A neutral B interstitial in MgAu2Sn (P4/mmm) (32-atom cell) was studied in OFR2, where its electronic DOS in a window of about ±0.4 eV centered on the Fermi energy equals 0.324 states/eV per atom.

Within PBEsol, a V<sub>C</sub><sup>×</sup> center in Ca<sub>2</sub>IrAgC (P4/mmm) (calculated in a cell of 30 atoms) is found to have an electronic DOS in a window of about ±0.4 eV centered on the Fermi energy of 0.427 states/eV per atom.

Within r2SCAN+SOC, a (100)-oriented surface of Mg<sub>5</sub>In<sub>2</sub>Ga (I4/mmm) (11.1 Å thick) (remark: doubtful) is found to have an electronic DOS in a window of about ±0.2 eV centered on the Fermi energy of 0.436 states/eV per atom.

A neutral B interstitial in Zr2Ti3N5 (Immm) (50-atom cell, from the pure elements) was studied in PET-OMat-S (machine-learned potential), where its defect formation energy equals 3.9 eV.

Within r2SCAN+D3(BJ), Sr<sub>2</sub>TeBr<sub>2</sub> (R-3m) is found to have a heat of formation of -2.4 eV per atom.

MoAl (P4/nmm) was studied in r²SCAN, where its heat of formation equals -0.3 eV per atom.

An As<sub>Sb</sub> center in tetradymite-type Sb<sub>2</sub>SeTe<sub>2</sub> (12.5% As-doped) was studied in HSE06+D3, where its computed largest gap near E<sub>F</sub> equals 0.366 eV and its computed E<sub>gap</sub> (HOMO-LUMO) equals 0.366 eV. Experimentally, undoped Sb2SeTe2 (R-3m) has a band gap of 0.34 eV (296 K, optical transmission).

Within HSE06, a V<sub>Te</sub><sup>×</sup> center (site 6 of 7) in W<sub>2</sub>Mo<sub>2</sub>STe<sub>7</sub> (P3m1) (calculated in a cell of 36 atoms) is found to have a computed largest gap near E<sub>F</sub> of 0.327 eV, a computed E<sub>gap</sub> (HOMO-LUMO) of 0.327 eV, a total magnetic moment per cell of 2 μ_B and a largest single-site spin moment (m<sub>max</sub>) of 0.703 μ_B.

A Cu<sub>Ni</sub> center (next to 6 Ni, 3 Pd and 3 Pt) in PtPd<sub>2</sub>Ni<sub>4</sub> (R3m) (6.25% Cu-doped) was studied in PBEsol+DMFT, where its long-time d-shell moment in the paramagnet (maximum over sites) equals 0.676 μ_B and its max. instantaneous d moment equals 1.056 μ_B.

A V<sub>Al</sub><sup>×</sup> center (3-fold site) in LuAl<sub>3</sub>C<sub>3</sub> (P6<sub>3</sub>/mmc) (calculated in a cell of 56 atoms) was studied in PBEsol (remark: doubtful: the moment doesn't fit the electron count, so bands are partly filled on this k-mesh), where its total magnetic moment per cell equals 1.863 μ_B and its largest single-site spin moment (m<sub>max</sub>) equals 0.334 μ_B.

Ni<sub>2</sub>Cu<sub>3</sub>Al<sub>3</sub> (P-62m) was studied in MACE-MPA-0 (machine-learned potential), where its heat of formation equals -0.3 eV per atom.

Within EAM (force field), a (001)-oriented surface of TiTaMo<sub>2</sub> (Cmcm) (9.0 Å thick) is found to have a surface energy of 1.9 J/m².

BaSrCaAg<sub>3</sub>O<sub>6</sub> (Cm) was studied in r²SCAN, where its calculated density equals 6.279 g/cm^3, its mean nearest-neighbor separation equals 2.225 angstrom, its a-axis lattice constant equals 9.197 angstrom, its unit-cell parameter b equals 5.942 angstrom, its c-axis length equals 6.768 angstrom and its interaxial angle β in the conventional cell equals 101.8 deg.

Within HISS, Pd<sub>2</sub>Pt<sub>6</sub>In (Imm2) is found to have a V/N of 15 Å^3/atom.

An As<sub>Se</sub> center (4-fold site) in Sn<sub>2</sub>HgSe<sub>3</sub> (C2/c) (1 out of 12) was studied in PBEsol, where its substitutional energy equals 0.9 eV.

Within HSE06, a (100)-oriented surface of FePt<sub>4</sub>Ni<sub>3</sub> (I4/mmm) (9.5 Å thick) is found to have a computed electronic band gap of 0.0 eV.

MgCd<sub>4</sub>Zn<sub>3</sub>S<sub>8</sub> (Cm) was studied in r²SCAN, where its heat of formation equals -1.0 eV per atom.

RuCo2GeSi2 (P4mm) was studied in r²SCAN (remark: doubtful), where its shear modulus (VRH average) equals 75.48 GPa, its E<sub>VRH</sub> equals 203.5 GPa, its c<sub>11</sub> equals 362.2 GPa, its c<sub>12</sub> equals 130.1 GPa, its c<sub>13</sub> equals 183.0 GPa and its c<sub>33</sub> equals 292.4 GPa.

A nanosheet of PbCdSn<sub>2</sub>S<sub>4</sub> (Pm) (1-layer) was studied in r2SCAN+rVV10, where its cleaving energy equals 0.7 J/m².

A Zn<sub>Ag</sub> center in AgCuGa<sub>4</sub> (P4/mmm) (1 out of 4) was studied in PET-MAD-S 1.6 (machine-learned potential), where its substitutional energy equals -0.2 eV.

Within PBEsol, CsBiSTe (R3m) is found to have a CBM effective mass of 0.16 mₑ.

Within r²SCAN, an In<sub>Zn</sub> center (site 5 of 6) in Cd<sub>2</sub>Zn<sub>6</sub>S<sub>5</sub>Te<sub>3</sub> (P3m1) (1 out of 18) is found to have a substitutional energy of 1.7 eV.

The (110) surface of Sc3Co2Pd (P4/mmm) (4.4 Å film) was studied in BEEF-vdW, where its vacuum work function equals 3.6 eV.

A V<sub>Ge</sub><sup>×</sup> center (site 6 of 6) in Ge<sub>6</sub>SSe<sub>3</sub>Te<sub>2</sub> (P3m1) (pure-element reservoirs, 36-atom supercell) was studied in PBEsol, where its defect formation energy equals 0.6 eV.